{"formula": "stibnite Sb₂S₃", "sg": "Pnma, No. 62", "xc": "r2SCAN-L", "enthalpy of formation [eV/atom]": -0.3, "experiment": "formation enthalpy -36 kcal/mol (298 K)"}
{"formula": "B2 ZrRu", "sg": "Pm-3m", "xc": "BEEF-vdW", "enthalpy of formation [eV/atom]": -0.7, "experiment": "formation enthalpy -137 kJ/mol, or -0.712 eV/atom (calorimetry)"}
{"formula": "L12 Cu₃Au", "sg": "Pm3̄m, No. 221", "xc": "PBE+D3", "enthalpy of formation [eV/atom]": 0.0, "experiment": "formation enthalpy -29 kJ/mol (320 K)"}
{"formula": "Tl2SnS3", "sg": "C2/m", "xc": "DFT-PBEsol", "enthalpy of formation [eV/atom]": -0.4}